Calculated properties

- YMn6Si4Ge2 (P6/mmm): MACE-MPA-0 (machine-learned potential) shear modulus (VRH average) 81.86 GPa, VRH-averaged elastic modulus E 199.7 GPa, elastic stiffness constant C<sub>11</sub> 209.0 GPa, elastic stiffness constant C<sub>12</sub> 70.93 GPa, elastic stiffness constant C<sub>13</sub> 52.51 GPa, elastic stiffness constant C<sub>33</sub> 308.6 GPa
- Ge2 Sb1 Te5 Y1 (#156), Zn-for-Sb substitution, 1 in 4: rev-vdW-DF2 a-axis length 4.241 Å, lattice parameter c 17.41 Å, mean dopant–neighbour distance over the 6 closest atoms 3.141 Å, relative change in volume per atom -0.485 %
- WMoSe3Te (P3m1), Sb substituting for Mo, 1 in 4: r²SCAN+rVV10 a-axis length 3.461 Å, lattice parameter c 13.18 Å, mean dopant–neighbour distance over the 6 closest atoms 2.687 Å, relative change in volume per atom 4.070 %
- C1 N2 Nb2 W1 (#38), (010) slab, 8.8 Å film: r²SCAN density of states N(E) averaged over approximately E<sub>F</sub> ± 0.2 eV 0.432 states/eV per atom
- Ga4 In3 N8 Sc1 (#1): GGA-PBEsol hole conductivity effective mass (directional harmonic mean) 0.447 mₑ, energy relative to the composition-weighted average of InGaN<sub>2</sub> and ScGaN<sub>2</sub> in their Cm forms 4.687 meV per atom
- Se2 Sn1 Zn1 (#6): r²SCAN+rVV10 calculated max. energy gap near E<sub>F</sub> 0.388 eV, calculated ε(lowest unoccupied) − ε(highest occupied) 0.388 eV
- B2 Ru5 Ta3 (#127), Ti-for-Ta substitution (8-fold site), 1 in 12: GGA-PBE a-axis length 9.412 Å, lattice parameter c 3.013 Å, mean dopant–neighbour distance over the 8 closest atoms 2.620 Å, relative change in volume per atom -0.585 %
- Cd3 S1 Se1 Te1 (#156), (11-20) slab, 8.8 Å film: HSE E<sub>vac</sub> − E<sub>VBM</sub> 6.13 eV
- Ge1 N2 O1 Si1 (#4), (001) slab, 19.2 Å film: GGA-PBE E<sub>vac</sub> − E<sub>VBM</sub> 6.48 eV
- Fe1 Pd3 (#59), (100) slab, 6.7 Å film: GGA-PBE work function 4.99 eV
- rock salt scandium(III) nitride (#225), (110) slab, 8.0 Å film: PET-MAD-S 1.6 (machine-learned potential) surface formation energy 3.14 J/m²
- Sb1 Sn5 (#8): MACE-MPA-0 (machine-learned potential) (remark: without LO-TO splitting) ω<sub>max</sub>(Γ) 114 cm^-1
- Mo1 O6 W1 (#26): GGA-PBE calculated minimum direct band gap 2.138 eV
- tin antimonide (#119), (100) slab, 11.9 Å film: MACE-MPA-0 (machine-learned potential) surface formation energy 0.28 J/m²
- Al4 Cu1 Rh1 (#97), Li-for-Cu substitution, 1 in 4: GGA-PBE (remark: doubtful: it includes the strain energy of another functional's geometry) substitution energy E<sub>sub</sub> 0.51 eV
- Bi3 Sb1 Se1 Te5 (#8), two-dimensional crystal, 1 layer: r²SCAN+rVV10 ⟨d<sub>NN</sub>⟩ 2.975 Å, separation of the outermost nuclei along the surface normal 7.584 Å, a-axis length 4.305 Å, lattice constant b 7.458 Å
- Al1 Ga3 N4 (#156), under +3% of biaxial strain in the (0001) plane: HSE calculated max. energy gap near E<sub>F</sub> 3.265 eV, calculated ε(lowest unoccupied) − ε(highest occupied) 3.265 eV; vs measured: Al1 Ga3 N4 (alloy, P63mc): band gap = 3.95 eV (film, 106 nm, 300 K, spectroscopic ellipsometry)
- InAlO3 (P63/mmc), (10-10) surface, 5.6 Å film: GGA-PBEsol E<sub>vac</sub> − E<sub>VBM</sub> 6.11 eV
- Se4 Ta1 W1, vanadium-for-Ta substitution in a sheet, 1 in 6: GGA-PBE density of states N(E) averaged over approximately E<sub>F</sub> ± 0.4 eV 0.463 states/eV per atom, spin polarization near E<sub>F</sub> -1.31 %, total magnetization of the cell 0.390 Bohr magnetons, highest spin magnetic moment among all atomic sites 0.631 Bohr magnetons
- As3 Ga3 In1 Sb1 (#8): GGA-PBEsol mean atomic volume 25.5 Å3/atom
- AlN (F-43m): HSE03 calculated band gap E<sub>g</sub> 4.30 eV; vs measured: band gap = 5.34 eV (zinc blende, indirect)
- PdSe2 (Pa-3), (111) surface, 11.0 Å film: r²SCAN work function 5.61 eV; vs measured: PdSe2 (puckered pentagonal layered, Pbca): work function = 4.88 eV (film, 20 layers, Kelvin probe force microscopy)
- HfTaN2 (P-6m2), (11-20) surface, 9.0 Å film: DFT-LDA (remark: doubtful: it includes the strain energy of another functional's geometry) surface formation energy 3.13 J/m²
- Cu1 In1 S1 Se1 (#9), (010) slab, 12.2 Å film: GGA-PBE ⟨d<sub>NN</sub>⟩ 2.373 Å, film thickness measured between the outermost atomic centers 10.45 Å, shortest nearest-neighbor distance 2.217 Å
- Ba1 Bi1 Br1 O2 (#107), (100) slab, 8.1 Å film: PBE+D3(BJ) calculated minimum direct band gap 1.907 eV
- ε-Cu3Sn (Pmmn), (100) surface, 6.4 Å film: GGA-PBEsol surface formation energy 1.10 J/m²
- potassium orthomolybdate (#12): PET-MAD-S 1.6 (machine-learned potential) mean atomic volume 18.1 Å3/atom; vs measured: volume = 18.21 Å³/atom (diffraction)
- NbZn3, (111) film, about 9 Å thick, with Ag for the outermost Zn: GGA-PBE density of states N(E) averaged over approximately E<sub>F</sub> ± 0.2 eV 0.821 states/eV per atom
- B1 Ga1 N1 Sb1 (#156), (11-20) slab, 6.9 Å film: PET-OMAD-S (machine-learned potential) surface formation energy 0.26 J/m²
- Ti3Ta3Al2C4 (P3m1), V substituting for Ti (site 1 of 3), 16.7% V: r²SCAN density of states N(E) averaged over approximately E<sub>F</sub> ± 0.4 eV 0.360 states/eV per atom
- In2 S1 Se1 (#160), two-dimensional crystal, 2 layers: HSE06@PBE calculated band gap E<sub>g</sub> 1.80 eV
- Ag6 Au1 Pd1 (#123), neutral Ag-on-Au antisite, 32-atom cell: GGA-PBEsol density of states N(E) averaged over approximately E<sub>F</sub> ± 0.4 eV 0.250 states/eV per atom